Calculated properties

compound  symmetry  measured  theory  remark  top zone-centre optical mode [cm-1]
spinel LiTi2O4  -  LiTi2O4 (Fd-3m): highest zone-centre phonon 625.4 cm⁻¹ (film, 294 K, polarised Raman scattering)  revPBE  without LO-TO splitting  608
zinc-blende aluminum nitride  -  AlN (F-43m): highest zone-centre phonon 646 cm⁻¹ (film, infrared spectroscopic ellipsometry)  revPBE+D3  without LO-TO splitting  665
xenotime holmium phosphate  -  highest zone-centre phonon 1055 cm⁻¹ (295 K, micro-Raman)  PBE+D3  without LO-TO splitting  1031
HgCl  I4/mmm  highest zone-centre phonon 270 cm⁻¹ (A1g symmetric Hg-Cl stretch, Raman)  r2SCANh  without LO-TO splitting  275
KF  Fm-3m  highest zone-centre phonon 185.8 cm⁻¹  PET-MAD, harmonic, on a structure that the potential relaxed and DFT didn't  without LO-TO splitting  204
covellite copper(II) sulfide  -  CuS (hexagonal, P63/mmc): highest zone-centre phonon 474 cm⁻¹ (film, Raman spectroscopy)  r2SCAN-L  without LO-TO splitting  424
rock-salt CrN  Fm-3m  CrN (Fm-3m): highest zone-centre phonon 403 cm⁻¹ (film, 300 K, far-infrared ellipsometry)  DFT (PBE)  without LO-TO splitting  524
H-phase Ti2AlC  -  -  vdW-DF3-opt2  without LO-TO splitting  652